Calculated properties

Q: What does PET-OMat-S (machine-learned potential) give for Ge₂SnN₄ (Cc)?
A: The bulk modulus is 146 GPa.

Task: estimate the PBE result for scandium aluminum oxide (ScAlO₃) (R3m).
Answer: bulk modulus 192 GPa
In experiments on ScAlO3 (Pnma), the bulk modulus is 218 GPa (isothermal equation of state from diffraction to 5.2 GPa).

Q: What does PET-OMat-S (machine-learned potential) give for AlB2-type MoB₂?
A: The bulk modulus is 281 GPa.
Experiment gives MoB2 (P6/mmm) a bulk modulus of 317 GPa (powder, synchrotron XRD in a diamond anvil cell to 32.1 GPa).

Task: estimate the CHGNet 0.3.0 (machine-learned potential) result for Li2TaSbO6 (R-3).
Answer: bulk modulus 124 GPa

Task: estimate the PBE result for SiSn (Pmma).
Answer: bulk modulus 53 GPa

Q: What does GFN1-xTB (tight binding) give for cubic InN?
A: The bulk modulus is 77 GPa.
Experimentally, InN (wurtzite, P63mc) has a bulk modulus of 144 GPa (X-ray diffraction).

Q: What does r²SCAN give for TaNb3C4 (Pm-3m)?
A: The bulk modulus is 319 GPa.

Q: What does PET-OMat-S (machine-learned potential) give for ordered Rb₀.₅K₀.₅LaS₂ (C2/m)?
A: The bulk modulus is 37 GPa.